DFT results

r²SCAN+D3(BJ) predicts that 1T-PtSe₂ has a lattice constant a of 3.730 Å and a lattice constant c of 5.232 Å. Experimentally, it has a = 3.72, c = 5.06 Å (CdI2 type (C6)).

r²SCAN+rVV10 predicts that substitutional Sb on the Pb site (site 2 of 3) in monoclinic Pb₄S₃Te (Cm) (5% Sb doping) has a lattice constant a of 8.711 Å, a lattice constant b of 8.692 Å, a lattice constant c of 7.571 Å, a mean distance from the doped site to its 6 nearest neighbours of 2.993 Å and a change in volume per atom of -0.296 %.

r2SCAN meta-GGA gives substitutional Pt on the Fe site in cubic MnZnFe₄O₈ (manganese zinc iron oxide) (F4̄3m) (substitution level 1/8) a lattice constant a of 8.532 Å, a mean distance from the doped site to its 6 nearest neighbours of 2.030 Å and a change in volume per atom of 0.919 %.

r2SCAN meta-GGA gives substitutional Ta on the Fe site in rhombohedral BiFeO₃ (R3c) (substitution level 1/6) a lattice constant a of 5.657 Å, a lattice constant c of 13.88 Å, a mean distance from the doped site to its 6 nearest neighbours of 2.000 Å and a change in volume per atom of 3.008 %.

GGA-PBEsol gives a (100) film of Sc4FeCo3 (about 9 Å thick ({110} on the underlying cubic axes)) a lattice constant a of 4.343 Å, a lattice constant b of 12.25 Å, a mean distance to the nearest neighbour of 2.556 Å and a height between the outermost atoms of 6.636 Å.

r2SCAN meta-GGA predicts that hexagonal intermetallic ZrCuGa (P6̄m2) has a lattice constant a of 4.163 Å and a lattice constant c of 6.598 Å.

GGA-PBEsol gives rhombohedral PrC₃O₆H₃ (R3m) a lattice constant a of 10.59 Å and a lattice constant c of 4.046 Å. In the lab, it shows a = 10.634, c = 4.081 Å (296 K, diffraction).

GGA-PBEsol gives substitutional Ce on the Ca site in cubic CaSiO₃ perovskite (Pm3̄m) (substitution level 1/8) a lattice constant a of 3.604 Å, a mean distance from the doped site to its 12 nearest neighbours of 2.562 Å and a change in volume per atom of 2.821 %.

HSE06 hybrid DFT gives monoclinic Ba₂SiO₄ (P2₁/m) a lattice constant a of 5.839 Å, a lattice constant b of 5.724 Å, a lattice constant c of 7.783 Å, a density of 4.810 g/cm³, a mean distance to the nearest neighbour of 1.924 Å and a β of the conventional cell of 103.2 °. In the lab, Ba2SiO4 (Pnma) shows a density of 5.48 g/cm³ (Eu2+-activated phosphor).

r2SCAN meta-GGA gives orthorhombic intermetallic Ti₃Ru (Cmcm) a lattice constant a of 6.457 Å, a lattice constant b of 8.968 Å, a lattice constant c of 4.307 Å, a density of 6.516 g/cm³, a mean distance to the nearest neighbour of 2.641 Å and a shortest distance between two atoms of 2.627 Å.

r2SCAN meta-GGA gives orthorhombic SrIr₂B₂ (strontium iridium boride) (Fddd) a lattice constant a of 6.064 Å, a lattice constant b of 9.417 Å and a lattice constant c of 10.71 Å. Experimentally, it has a = 6.027 Å (axes reordered to a<b<c, on the paper's own axes).

GGA-PBEsol predicts that Si substituting for Al (site 2 of 2) in InAlO3 (R3) (1 in 8) has a lattice constant a of 5.087 Å, a lattice constant c of 15.00 Å, a mean distance from the doped site to its 6 nearest neighbours of 1.833 Å and a change in volume per atom of 0.268 %.

r2SCAN meta-GGA gives rhombohedral PdZnF₆ (palladium zinc fluoride) (R3̄) a lattice constant a of 4.953 Å and a lattice constant c of 13.65 Å. In experiments on PdZnF6 (R-3), a = 4.95 Å (powder).

GGA-PBEsol gives a (101̄1) thin film of AlP₃ (aluminum phosphide) (thickness ≈ 10 Å) a lattice constant a of 7.091 Å, a lattice constant b of 7.323 Å, a mean distance to the nearest neighbour of 2.274 Å and a height between the outermost atoms of 7.528 Å.

r2SCAN meta-GGA predicts that substitutional Ni on the Mn site in tetragonal intermetallic Mn₂Ga₅ (P4/mbm) (substitution level 1/12) has a lattice constant a of 8.788 Å, a lattice constant c of 2.696 Å, a mean distance from the doped site to its 12 nearest neighbours of 2.657 Å and a change in volume per atom of -0.070 %.

r2SCAN meta-GGA predicts that substitutional Fe on the Ni site in trigonal ScNi₂B (scandium nickel boride) (P3₂12) (substitution level 1/18) has a lattice constant a of 4.864 Å, a lattice constant c of 7.047 Å, a mean distance from the doped site to its 2 nearest neighbours of 1.895 Å and a change in volume per atom of -0.121 %.

r2SCAN meta-GGA predicts that NbSi2C3 (Imm2) has a lattice constant a of 3.126 Å, a lattice constant b of 9.756 Å, a lattice constant c of 4.546 Å, a density of 4.434 g/cm³, a mean distance to the nearest neighbour of 1.925 Å and a shortest distance between two atoms of 1.888 Å.

r2SCAN meta-GGA gives a 2D form of Zr₆PS₉Te₂ (distant pair) a lattice constant a of 12.89 Å, a lattice constant b of 22.59 Å, a height between the outermost atoms of 3.576 Å and a shortest distance between the two P atoms of 5.941 Å.

r2SCAN meta-GGA gives substitutional S on the O site in cubic Hf₃ZrO (hafnium zirconium oxide) (Pm3̄m) (substitution level 1/8) a lattice constant a of 4.547 Å, a mean distance from the doped site to its 6 nearest neighbours of 2.418 Å and a change in volume per atom of 2.579 %.

r2SCAN meta-GGA gives a 2D form of Hf₂PtS₃Se₃ a lattice constant a of 3.679 Å, a lattice constant b of 18.52 Å and a height between the outermost atoms of 3.332 Å.

r2SCAN meta-GGA predicts that substitutional Rh on the Zn site in β-ZnMoO₄ (substitution level 1/4) has a lattice constant a of 4.655 Å, a lattice constant b of 5.721 Å, a lattice constant c of 4.900 Å, a mean distance from the doped site to its 6 nearest neighbours of 2.059 Å and a change in volume per atom of -0.212 %.

GGA-PBEsol gives substitutional Pb on the Ge site (6-fold site) in monoclinic U₃Cu₄Ge₄ (uranium copper germanide) (C2/m) (substitution level 1/12) a lattice constant a of 7.739 Å, a lattice constant b of 13.66 Å, a lattice constant c of 4.324 Å, a mean distance from the doped site to its 6 nearest neighbours of 2.698 Å and a change in volume per atom of 1.843 %.

r2SCAN meta-GGA gives SnPtS2Te2 (Imm2) a lattice constant a of 7.662 Å, a lattice constant b of 7.844 Å and a lattice constant c of 10.66 Å.

GGA-PBEsol predicts that orthorhombic CsUCuS₃ (cesium uranium copper sulfide) (Cmcm) has a lattice constant a of 3.903 Å, a lattice constant b of 15.20 Å and a lattice constant c of 10.12 Å. Experimentally, CsUCuS3 (Cmcm) has a = 4 Å (single crystal, 153 K, single-crystal X-ray diffraction, on the paper's own axes).

r2SCAN meta-GGA gives MgYAl (P31m) a lattice constant a of 7.369 Å and a lattice constant c of 4.541 Å.

r2SCAN meta-GGA gives substitutional Nb on the Sn site in Ruddlesden–Popper Ba₃Sn₂O₇ (substitution level 1/4) a lattice constant a of 4.164 Å, a lattice constant c of 21.48 Å, a mean distance from the doped site to its 6 nearest neighbours of 2.059 Å and a change in volume per atom of 0.361 %.

r2SCAN meta-GGA gives substitutional Pt on the Cu site in orthorhombic CaScCuSe₃ (calcium scandium copper selenide) (Cmcm) (substitution level 1/6) a lattice constant a of 3.877 Å, a lattice constant b of 13.14 Å, a lattice constant c of 10.18 Å, a mean distance from the doped site to its 4 nearest neighbours of 2.537 Å and a change in volume per atom of 0.220 %.

GGA-PBEsol gives monoclinic intermetallic Co₂Pt₅Ni₃ (C2/m) a lattice constant a of 8.145 Å, a lattice constant b of 3.781 Å, a lattice constant c of 8.371 Å, a density of 16.36 g/cm³, a mean distance to the nearest neighbour of 2.604 Å and a β of the conventional cell of 92.21 °.

HSE06 hybrid DFT gives rhombohedral Ba₂AuP (barium gold phosphide) (R3m) a lattice constant a of 4.645 Å, a lattice constant c of 24.14 Å, a density of 5.550 g/cm³, a mean distance to the nearest neighbour of 3.262 Å and a shortest distance between two atoms of 3.164 Å.

r2SCAN meta-GGA gives Si substituting for N (6-fold site) in ZnHfN2 (P3m1) (1 in 18) a lattice constant a of 3.292 Å, a lattice constant c of 5.285 Å, a mean distance from the doped site to its 6 nearest neighbours of 2.489 Å and a change in volume per atom of 2.924 %.

r2SCAN meta-GGA predicts that trigonal intermetallic Ta₄Nb₅ (P3̄m1) has a lattice constant a of 4.677 Å, a lattice constant c of 8.558 Å, a density of 12.17 g/cm³, a mean distance to the nearest neighbour of 2.838 Å and a shortest distance between two atoms of 2.835 Å.

r2SCAN meta-GGA gives Fe2CoNi (Cm) a lattice constant a of 4.332 Å, a lattice constant b of 2.501 Å and a lattice constant c of 8.480 Å.